DFT results

Crystal  Symmetry  Case  Theory  Remark  Result  observed
orthorhombic CrNbO4  Cmmm  under uniaxial strain of +1.5% in the [010] direction  HSE  -  largest spin moment on one atom 2.465 μB  -
monoclinic KCr3O8  C2/m  under uniaxial strain of +1% in the [001] direction  DFT-LDA  -  largest spin moment on one atom 1.708 μB  -
tetragonal Sr2HfMnO6  P4/mmm  at 10 GPa  GGA-PBEsol  not the ground state; doubtful  density of states within about 0.2 eV of the Fermi level 0.109 states/eV per atom; spin polarisation near the Fermi level 98.68 %  -
orthorhombic FeCoMnNi  Pmmm  using the FeCoPtNi cell parameters  WC  -  magnetic moment 1.7 μB/atom  unstrained FeCoMnNi (fcc, Fm-3m): saturation moment per atom = 0.19 μB (as-cast, not at 0 K)
Sr2HfGeO6  Fm-3m  -  GGA-PBE  -  theoretical smallest direct gap 4.146 eV  -
rhombohedral NdOF  -  -  GGA-PBEsol  -  lattice constant a 3.911 Å; lattice constant c 19.48 Å; density 6.921 g/cm³; mean distance to the nearest neighbour 2.372 Å; shortest distance from O to its first shell of neighbours 2.314 Å; longest distance from O to its first shell of neighbours 2.340 Å  a = 3.953, c = 19.7 Å (rhombohedral, hexagonal axes); NdOF (phase not stated): density = 6.69 g/cm³
monoclinic WMoSe4  C2/m  under uniaxial strain of -1.5% in the [010] direction  PBE+D3(BJ)  -  volume 20 Å³/atom  -
matlockite PbFCl  -  -  GLLB-SC  -  hole mass (harmonic mean over directions) 1.106 m_e  -
SrO  P63/mmc  started as P63/mmc  PBE+D4  -  theoretical band gap 3.0 eV  SrO (Fm-3m): band gap = 6.0 eV
trigonal Cd3MgS3Se  P3m1  -  GGA-PBE  -  shear modulus (Hill average) 16.71 GPa; Young's modulus (Hill average) 45.25 GPa; elastic constant C11 75.61 GPa; elastic constant C12 42.92 GPa; elastic constant C13 36.49 GPa  -
Cu5FBr4  I4/mmm  at 6 GPa  PET-OMat-S (machine-learned potential)  -  volume 17 Å³/atom  -
rhombohedral MgZn6O7  R3m  +1% (0001) biaxial strain  GGA-PBEsol  -  lattice constant a 3.259 Å; lattice constant c 54.72 Å; density 5.232 g/cm³; mean distance to the nearest neighbour 1.979 Å; shortest distance from Mg to its first shell of neighbours 1.974 Å; longest distance from Mg to its first shell of neighbours 1.981 Å  -
rhombohedral In2CdMnCl6  R3  using the Ag2CdMnCl6 cell parameters  GGA-PBE  -  largest spin moment on one atom 4.246 μB  -
hexagonal HfTiN2  P-6m2  -  r²SCAN  -  density of states within about 0.2 eV of the Fermi level 0.271 states/eV per atom; mean Fermi velocity 4.080 10⁵ m/s  -
hexagonal TiO2  P6222  +2% (10-10) biaxial strain  GGA-PBE  doubtful  lowest optical phonon at the zone centre (negative if imaginary) 50.93 cm⁻¹  -
orthorhombic Sb2Se3  Pnma  uniaxial strain ∥ [010]: +1.5%, transverse dimensions constant  PBE+D3(BJ)  -  hole mass (harmonic mean over directions) 0.413 m_e; energy relative to the unstrained cell 1.402 meV/atom; uniaxial stress, positive in tension 1.176 GPa  -
trigonal Ba2CaTi3O9  P-3m1  -  LDA+U  -  theoretical smallest direct gap 2.459 eV  -
GaAl2P2As  Cm  -  SevenNet-0 (machine-learned potential)  -  lowest optical phonon at the zone centre (negative if imaginary) 68.80 cm⁻¹  -
orthorhombic TiVO4  Pmn21  -  GGA-PBEsol  -  lattice constant a 3.723 Å; lattice constant b 5.903 Å; lattice constant c 8.787 Å; density 2.800 g/cm³; mean distance to the nearest neighbour 1.799 Å; shortest distance from O to its first shell of neighbours 1.708 Å  -
Ru2Co2PtAl5  P4mm  +2.4% uniaxial strain along [001]  GGA-PBE  -  lattice constant a 2.963 Å; lattice constant c 14.98 Å; density 8.203 g/cm³; mean distance to the nearest neighbour 2.544 Å; shortest distance from Pt to its first shell of neighbours 2.664 Å; longest distance from Pt to its first shell of neighbours 3.127 Å  -
hexagonal LaScO3  P63/mmc  -  GW (G0W0@PBE)  -  theoretical smallest direct gap 5.265 eV  LaScO3 (Pnma): band gap = 6.0 eV (onset of optical conductivity)
monoclinic Mg4CdZnO6  P2/m  at 16 GPa  GGA-PBEsol  -  static dielectric constant 12  -
trigonal Ga2NAs  P3m1  +1.2% (0001) biaxial strain  GGA-PBE  -  theoretical band gap 0.0 eV  -
trigonal ZrPt2Se6  P-3m1  -  GGA-PBEsol  doubtful: it includes the strain energy of another functional's geometry  formation energy -0.7 eV/atom  -
hexagonal In2SeS  P-6m2  -  PBE+D3(BJ)  -  formation energy -0.5 eV/atom  -
TaO2  -  atomically thin sheet  GGA-PBE  -  density of states at the Fermi level 0.719 states/eV per atom  -
hexagonal Ir3Ni3GeSi2  P-6  -0.75% (0001) biaxial strain  PET-OMat-S (machine-learned potential)  -  energy relative to the unstrained cell 0.972 meV/atom; mean in-plane stress, positive in tension -1.678 GPa  -
tetragonal KBiTi2O6  P4/mmm  -  HSE  -  theoretical smallest direct gap 3.629 eV  K0.5Bi0.5TiO3 (alloy, P4mm): optical gap = 3.01 eV (ceramic, direct-gap Tauc plot, UV-visible Tauc plot)
orthorhombic HfZrN  Cmmm  under uniaxial strain of -1% in the [010] direction  vdW-DF-cx  -  density of states within about 0.2 eV of the Fermi level 0.466 states/eV per atom; energy relative to the unstrained cell 1.543 meV/atom; uniaxial stress, positive in tension -3.184 GPa  -
ZrAgTeSe  R3m  at 6 GPa  GGA-PBEsol  -  lattice constant a 3.660 Å; lattice constant c 21.96 Å; density 7.933 g/cm³; mean distance to the nearest neighbour 2.745 Å; shortest distance from Te to its first shell of neighbours 2.863 Å; longest distance from Te to its first shell of neighbours 2.892 Å  -
Fe3Ni5Pt8  Amm2  -  PET-OMat-S (machine-learned potential)  without LO-TO splitting  highest zone-center phonon 274 cm-1  -
M'-type YTaO4  -  +1% (100) biaxial strain  GGA-PBEsol  -  hole mass (harmonic mean over directions) 1.892 m_e; energy relative to the unstrained cell 1.840 meV/atom; mean in-plane stress, positive in tension 2.635 GPa  -